Simulation summary

According to PBE+D3(BJ), TiSn₄S₁₀ (titanium tin sulfide) (space group C2/m, No. 12) has an atomic volume of 22 Å^3/atom.
According to PET-OMat-S (machine-learned potential), ordered W₀.₅Mo₀.₅GeSi (space group Amm2, No. 38) has an atomic volume of 14 Å^3/atom.
At the GGA-PBEsol level, HfVO₄ (hafnium vanadium oxide) (space group P2₁, No. 4) shows an atomic volume of 10 Å^3/atom.
According to PET-OMat-S (machine-learned potential), ordered AlP₀.₇₅As₀.₂₅ (space group Cm, No. 8) has an atomic volume of 21 Å^3/atom.
At the MACE-MPA-0+D3(BJ) (machine-learned potential) level, ordered In₀.₅Al₁.₅O₃ (space group Cm, No. 8) shows an atomic volume of 11 Å^3/atom.
At the GGA-PBE level, yttrium orthoniobate (YNbO₄) (space group P2/c, No. 13) shows an atomic volume of 13 Å^3/atom. Experimentally, YNbO4 (C2/c) has a volume of 12.22 Å³/atom (diffraction).
According to EAM (force field), the Pt-Au compound Pt₃Au (space group Pm-3m, No. 221) has an atomic volume of 16 Å^3/atom.
At the PET-OMat-S (machine-learned potential) level, Ti₃Ta₂NbC₆ (titanium tantalum niobium carbide) (space group C2/m, No. 12) shows an atomic volume of 11 Å^3/atom.
At the PW91 level, β′-CuZn shows an atomic volume of 13 Å^3/atom. In experiments on CuZn (Pm-3m), the volume is 12.77 Å³/atom (diffraction).
According to PET-OMat-S (machine-learned potential), ordered Sc₀.₆Ga₀.₄N (space group I4/mmm, No. 139) has an atomic volume of 11 Å^3/atom.
At the GGA-PBEsol level, ordered Ge₀.₅Sn₀.₅O₂ (space group Pmn2₁, No. 31) shows an atomic volume of 11 Å^3/atom.
At the PBE+D3(BJ) level, Se2 Te2 Ti1 V1 (space group Pm, No. 6) shows an atomic volume of 22 Å^3/atom.
At the GGA-PBEsol level, TaTi₃O₈ (tantalum titanium oxide) (space group Pmmm, No. 47) shows an atomic volume of 11 Å^3/atom.
According to GGA-PBEsol, zinc blende mercury(II) selenide (space group F-43m, No. 216) has an atomic volume of 29 Å^3/atom. Experimentally, HgSe (F-43m) has a volume of 28.07 Å³/atom (diffraction).
At the PET-OMat-S (machine-learned potential) level, TiAlSi (titanium aluminum silicide) (space group Fdd2, No. 43) shows an atomic volume of 15 Å^3/atom.
At the MACE-MPA-0 (machine-learned potential) level, RuNbO4 (space group Cmmm) shows an atomic volume of 12 Å^3/atom.
At the GGA-PBEsol level, ScGaAl₂O₆ (scandium gallium aluminum oxide) (space group Cm, No. 8) shows an atomic volume of 11 Å^3/atom.
According to GGA-PBE, YPd₂Sb₂ (yttrium palladium antimonide) (space group P4/nmm, No. 129) has an atomic volume of 23 Å^3/atom.
At the PET-OMat-S (machine-learned potential) level, Co1 Ge1 Ir1 Si1 (space group P2₁, No. 4) shows an atomic volume of 13 Å^3/atom.
According to MACE-MPA-0 (machine-learned potential), Ba2 Cl1 P1 (space group R-3m, No. 166) has an atomic volume of 36 Å^3/atom. Experimentally, it has a volume of 35.15 Å³/atom (diffraction).
At the GGA-PBE level, spherocobaltite (cobaltous carbonate) (remark: not the ground state) shows an atomic volume of 10 Å^3/atom. Experimentally, CoCO3 (R-3c) has a volume of 9.39 Å³/atom (diffraction).
At the PET-OMAD-S (machine-learned potential) level, Ti₃TaNb₂C₆ (titanium tantalum niobium carbide) (space group P2/m, No. 10) shows an atomic volume of 10 Å^3/atom.
At the PBE+D3 level, BiF5 (space group I4/m) shows an atomic volume of 16 Å^3/atom. In experiments on it, the volume is 15.26 Å³/atom (diffraction).
At the PET-OMAD-S (machine-learned potential) level, diruthenium phosphide (Ru₂P) (space group Pnma, No. 62) shows an atomic volume of 13 Å^3/atom. Experiment gives it a volume of 13.09 Å³/atom (diffraction).